DFT results

Calculations on orthorhombic Cu3BaO4 (Cmmm) with r²SCAN yield a crystal density of 5.45 g/cc, an energy relative to the most stable decomposition products of 11 meV/atom and a cohesion energy of 4.44 eV/atom. With r²SCAN, we obtain for monoclinic HfAl48Ge11O96 (C2/m) a crystal density of 4.07 g/cc, an energy relative to the most stable decomposition products of 22 meV/atom and a cohesion energy of 6.15 eV/atom. Calculations on monoclinic PdZnLa2O6 (P21/c) with HSE06 yield a smallest HSE06 direct gap between the first and second conduction bands near the band edge (up to 5 eV) of 0.01 eV. With HSE06, we obtain for rhombohedral BiAsSe3 (R3m) a calculated direct gap E_g^dir of 0.82 eV and a calculated band-gap energy (incl. SOC) of 0.52 eV. With r²SCAN, we obtain for the (110) surface of Zn2SnS4 (I-4) an E_surf of 0.74 J/m^2. With G0W0 from r2SCAN, with the vacuum from r2SCAN, we obtain for the (100) facet of spinel zinc gallate (Fd-3m) a G0W0 ionization potential of the most stable surface of 8.26 eV and a one-shot GW electron affinity at the most stable facet of 3.28 eV. Calculations on CaGe2O5 (P-1) with HSE06 yield a calculated bandgap energy of 4.61 eV. Calculations on orthorhombic NiMn2 (Immm) with r2SCAN+rVV10 yield a maximum local magnetic moment of 3.68 μ_B, a net magnetization of 0.00 T, an absolute value of the spin polarization at E_F of 0.00 % and an energy by which FM order is favored over the best competing order of -142 meV per magnetic atom. With the study of a defect in DD-RSH-CAM (with r2SCAN+rVV10's lattice and size correction), we obtain for the Co interstitial in orthorhombic HoSeBr (Pmmn) (remark: 4f levels left out) a deepest defect level from the nearest band edge (DD-RSH-CAM) of 1.16 eV. Calculations on Li2PrGe2 (I4/mmm) with r²SCAN yield a shear elastic modulus of 43 GPa and an E of 100 GPa. Calculations on tetragonal AlZn2AgSe4 (I-42m) with r2SCAN+rVV10 yield an E_form of -0.76 eV/atom. With r2SCAN+rVV10, we obtain for orthorhombic In3Bi2S7 (Cmc21) a mean atomic volume of 24.5 Å³ per atom. With r2SCANh, we obtain for triclinic Ir7GaBi8O32 (P1) (remark: the magnetic order is undecided) a net magnetization of 0.04 μ_B/atom. Calculations on tetragonal MoNb4Sb4 (I4/m) with r²SCAN yield a net magnetization of 0.00 μ_B/atom. With r²SCAN, we obtain for YFe2Al (R-3m) a B_0 of 93 GPa. With HSE06+D3, we obtain for portlandite (calcium hydroxide) a HSE06-calculated position of the strongest infrared absorption line of 288 cm^-1, an IR intensity of the strongest mode (HSE06) of 1236 km/mol per formula unit, a volume-normalized sum of all IR mode intensities calculated with HSE06 of 38.41 km/mol per Å³, a relative contribution of the most intense peak to the total infrared intensity at the HSE06 level of 62 % and a highest Γ-point phonon frequency without LO–TO splitting (HSE06) of 3874 cm^-1. Measurements on it find a highest zone-centre phonon of 3645 cm⁻¹ (brucite type, powder, infrared spectroscopy). Calculations on the (041) surface of La2AgN (Cmcm) with r²SCAN yield a workfunction of 2.94 eV. Calculations on the (101) facet of triclinic Ca5Ge3O11 (P-1) with r²SCAN yield an E_surf of 0.89 J/m^2. Calculations on ZrO2 (Pca21) with HSE06 yield a mean atomic volume of 11.3 Å³ per atom. In experiments on it, the volume is 11.28 Å³/atom (diffraction). With r2SCAN+rVV10, we obtain for the (001) facet of orthorhombic SnSr2 (Pnma) an E_vac − E_VBM of 2.62 eV. Calculations on hexagonal Ga6Pt4Zr (P-6m2) with r²SCAN yield an E_form of -0.66 eV/atom. With HSE06, we obtain for NbON (I41md) a calculated bandgap energy of 2.08 eV. In experiments on NbON (P21/c), the optical gap is 2.1 eV (at an unstated temperature, on a film). Calculations on rhombohedral InGeTe (R-3m) with r²SCAN yield a B_0 of 21 GPa. Calculations on monoclinic In2HgTe2 (P21/m) with r2SCAN+rVV10 yield an E_form of -0.27 eV/atom.